{"formula": "o-LiMnO2", "xc": "r²SCAN+U", "average volume per atom [Å^3/atom]": 9, "experiment": "volume = 9.24 Å³/atom (diffraction)"}
{"formula": "K(PF6)Kr2", "sg": "Fm-3m", "xc": "r²SCAN", "average volume per atom [Å^3/atom]": 19}
{"formula": "LuOs2Zr", "sg": "Fm-3m, cubic", "xc": "r²SCAN", "average volume per atom [Å^3/atom]": 18}
{"formula": "Au5Ba", "sg": "P6/mmm, hexagonal", "xc": "r²SCAN", "average volume per atom [Å^3/atom]": 22, "experiment": "volume = 21.23 Å³/atom (diffraction)"}
{"formula": "B2CPt2Th", "sg": "I4/mmm, tetragonal", "xc": "r²SCAN", "average volume per atom [Å^3/atom]": 13}
{"formula": "hcp Cd", "sg": "P63/mmc", "xc": "r²SCAN+rVV10", "average volume per atom [Å^3/atom]": 21, "experiment": "volume = 21.59 Å³/atom (diffraction)"}
{"formula": "IOSc", "sg": "R-3m, rhombohedral", "xc": "HSE06+D3", "average volume per atom [Å^3/atom]": 19}
{"formula": "O4Pt3", "sg": "Pm-3n, cubic", "xc": "r²SCAN+rVV10", "average volume per atom [Å^3/atom]": 12}